{"formula": "GeNbSi3Ti", "sg": "C222, No. 21", "xc": "r2SCAN+D3(BJ)-ATM", "formation energy from the elements [eV per atom]": -0.51}
{"formula": "Mo2ReS3Se3", "sg": "Cm, No. 8", "xc": "PBE+D3(BJ)", "formation energy from the elements [eV per atom]": -0.65}
{"formula": "MgO2", "sg": "R-3m, No. 166", "xc": "PBEsol", "formation energy from the elements [eV per atom]": -1.69, "experiment": "MgO2 (Pa-3): formation enthalpy -622 kJ/mol (298 K)"}
{"formula": "monoclinic O2Zr", "xc": "PBE", "formation energy from the elements [eV per atom]": -3.42, "experiment": "formation enthalpy -1101 kJ/mol (at 298.15 K)"}
{"formula": "ordered Mg0.75Zn0.25O", "sg": "P3m1, No. 156", "xc": "MACE-MPA-0 (machine-learned potential)", "formation energy from the elements [eV per atom]": -2.46}
{"formula": "ordered Ga0.2Al0.8P", "sg": "I-4m2, No. 119", "xc": "r2SCAN", "remark": "doubtful: it includes the strain energy of another functional's geometry", "formation energy from the elements [eV per atom]": -0.70}
{"formula": "theta-Al2O3", "xc": "r2SCAN", "remark": "doubtful: it includes the strain energy of another functional's geometry", "formation energy from the elements [eV per atom]": -3.35, "experiment": "Al2O3 (corundum, R-3c): formation enthalpy -1675.7 kJ/mol (single crystal, 298.15 K, combustion calorimetry)"}
{"formula": "CsO4Te", "sg": "I4_1/amd, No. 141", "xc": "PBE+D3(BJ)", "remark": "doubtful: it includes the strain energy of another functional's geometry", "formation energy from the elements [eV per atom]": -0.86}